Simulation summary

[PET-MAD-S 1.6 (machine-learned potential)] Pd9AgBi2 (P4/mmm): E_f = -0.20 eV per atom
[DFT-LDA] NpSi (neptunium silicide) (P2_1/m), +1.5% biaxial strain in the (100) plane: net magnetization = 0.00 μB/atom
[r2SCAN+SOC] Y3SiN (Pm-3m): theoretical electronic band gap = 0.00 eV
[r2SCAN meta-GGA] pyrochlore V2Lu2O7 (Fd-3m), at 8 GPa: net magnetization = 0.18 μB/atom [measured: V2Lu2O7 (Fd-3m): net moment 0.176 μB/atom (at 5 K, by magnetisation measurements, on a polycrystal)]